Calculated properties

BiBr$_6$KNa$_2$ (No. 146) by r2SCAN → theoretical lowest direct band-gap energy E$_{dir}$ 4.093 eV
LaN$_2$OTa (No. 42) by HSE06 → theoretical lowest direct band-gap energy E$_{dir}$ 2.647 eV [expt.: LaN2OTa (alloy, Imma): band gap 2.0 eV (optical measurement)]
cubic CdO$_2$, -3.6% biaxial strain in the (110) plane, other dimensions held by HSE06 → theoretical lowest direct band-gap energy E$_{dir}$ 3.371 eV, strain energy 30.20 meV atom⁻¹, average in-plane stress (tensile positive) -11.62 GPa
In3AlAs4 (R3m), +0.8% uniaxial strain along [11-20] by r2SCAN → theoretical lowest direct band-gap energy E$_{dir}$ 0.472 eV
Nb2FePtSn2 (I-42d), -3% biaxial strain in the (100) plane by r2SCAN+rVV10 → theoretical lowest direct band-gap energy E$_{dir}$ 0.764 eV
CaGaH$_5$ (No. 4), +3% biaxial strain in the (001) plane, other dimensions held by HSE06 → theoretical lowest direct band-gap energy E$_{dir}$ 4.167 eV, strain energy 5.193 meV atom⁻¹, average in-plane stress (tensile positive) 2.405 GPa
GeSb$_2$Sc$_2$Te$_7$ (No. 164) by HSE06 → theoretical lowest direct band-gap energy E$_{dir}$ 0.852 eV
TeZn (No. 216), +1.5% shear strain between [110] and [001] by DD-r2SCANH → theoretical lowest direct band-gap energy E$_{dir}$ 2.340 eV [expt.: unstrained TeZn (F-43m): band gap 2.3 eV (300 K)]
Ag$_2$Br$_6$Pd (No. 162) by evGW0@r2SCAN → theoretical lowest direct band-gap energy E$_{dir}$ 1.062 eV
Cd$_2$HgTe$_4$Zn (No. 115) by DD-r2SCANH → theoretical lowest direct band-gap energy E$_{dir}$ 1.302 eV
Cu2ZnGeTe4 (I-4), -1% biaxial strain in the (001) plane by r2SCAN (remark: doubtful: the gap is so narrow that the bands may be crossed or inverted) → theoretical lowest direct band-gap energy E$_{dir}$ 0.200 eV
LiNiSiY (No. 216), on the lattice of LiYPdSi by PBEsol → theoretical lowest direct band-gap energy E$_{dir}$ 0.925 eV